Simulation summary

Compound & Space group & Case & Functional & Remark & Result & expt. \\
\hline
Rb$_2$SiH$_5$F & I4mm & - & HSE06 & - & formation energy -0.73 eV per atom & - \\
tetragonal barium titanate & - & [110] axis strained uniaxially by -1.2% & PBEsol & - & unit cell dimension a 3.938 Å; c-axis length 4.065 Å; density 6.143 g/cm3; mean nearest-neighbor separation 2.082 Å; minimum first-shell distance around Ti 1.845 Å; average Poisson strain 0.413 % & unstrained BaTiO3 (P4mm): a = 3.998, c = 4.035 Å (295 K, powder XRD), density = 6.02 g/cm³ (300 K) \\
GaAu$_2$Te$_3$ & Cc & - & MACE-MPA-0 (machine-learned potential) & - & frequency of the lowest Γ-point optical mode (negative values denote imaginary frequencies) 22.89 1/cm & - \\
RuTa$_2$Ge$_2$ & P4/mbm & constrained to the Hf$_2$RuGe$_2$ lattice & BEEF-vdW & - & N(E) within ~0.2 eV of E$_F$ 0.471 states/eV per atom & - \\
Mg3Hg2STe4 & R3m & - & WC & - & atomic volume 32.1 Å3/atom & - \\
Pb$_2$InPd$_2$RuMg$_3$ & Amm2 & constrained to the Mg$_3$RuPd$_2$InGe$_2$ lattice & AM05 & doubtful & N(E) within ~0.2 eV of E$_F$ 0.385 states/eV per atom & - \\
copper(I) tetracyanoborate & P-43m & (110)-plane biaxial strain: +1% & B3LYP & doubtful: the step to a band edge, which was taken from another method's bands, may not hold here & calculated direct band gap 5.247 eV & - \\
cerium fluorosulfide & P4/nmm & (001)-plane biaxial strain: +0.75% & PBEsol & - & spin polarisation near the Fermi level 95.86 %; highest spin moment of any atom 0.873 μB; energy difference ΔE with respect to the unstrained lattice 0.982 meV/atom; ⟨σ$_∥$⟩ (tension positive) 1.186 GPa & - \\
fluorite-type MgF2 & Fm-3m & - & PBEsol & - & VRH Poisson's ratio 0.344 & MgF2 (P42/mnm): Poisson's ratio = 0.28 (298 K) \\
AuScSr$_2$S$_6$ & Fm-3m & - & PET-OMat-S (machine-learned potential) & - & atomic volume 23.5 Å3/atom & - \\
Sb$_2$SSe$_2$ & P-3m1 & - & r2SCAN+D3(BJ) & doubtful: the gap is so narrow that the bands may be inverted & directionally averaged hole effective mass (harmonic mean) 0.208 mₑ & - \\
NbSb & P2$_1$3 & - & LDA (VWN) & - & calculated band gap 0.00 eV & - \\
Sc3CoAg2 & P4/mmm & - & LDA & - & N(E) within ~0.2 eV of E$_F$ 0.906 states/eV per atom; highest spin moment of any atom 0.000 μB & - \\
CaZrSeO6 & P312 & +0.8% biaxial strain in the (11-20) plane & r²SCAN & - & atomic volume 13.1 Å3/atom & - \\
RhPt8 & I4/mmm & +1.5% uniaxial strain along [001] & HSEsol & - & calculated band gap 0.00 eV & - \\
InAu$_5$ & R32 & - & PBEsol & - & atomic volume 17.6 Å3/atom & - \\
W$_2$HfTa & Fm-3m & constrained to the TaNbW$_2$ lattice & vdW-DF2 & - & bulk elastic modulus 224 GPa & - \\
In$_2$CaSb & P4/mmm & - & r²SCAN & - & density 5.988 g/cm3; mean nearest-neighbor separation 3.209 Å; unit cell dimension a 4.538 Å; c-axis length 5.272 Å; mean bond length between the Sb site and its 12 nearest neighbours 3.388 Å & - \\
hafnium & Fm-3m & - & LAK & - & N(E) within ~0.2 eV of E$_F$ 1.224 states/eV per atom; Fermi-surface average of v$_F$ 4.608 10⁵ m/s & - \\
monoclinic YGaAl2N4 & No. 12 & fixed InGaAl2N4 cell & PBEsol & - & CBM effective mass 0.43 mₑ & - \\
Rh$_3$IrZr$_4$As$_4$ & P-43m & - & vdW-DF-cx & - & directionally averaged hole effective mass (harmonic mean) 0.329 mₑ & - \\
In$_4$CuCo$_2$ & C2/m & constrained to the Co$_2$CuAl$_4$ lattice & HSE06 & - & N(E) within ~0.2 eV of E$_F$ 0.212 states/eV per atom; spin polarisation near the Fermi level -18.31 %; highest spin moment of any atom 1.357 μB & - \\
Cd$_{12}$Mo & Im-3 & - & r²SCAN & - & N(E) within ~0.4 eV of E$_F$ 0.404 states/eV per atom & - \\
Hf5Mn4Cu & P4/mmm & - & LDA & without LO-TO splitting & highest Γ-point phonon frequency 228 1/cm & - \\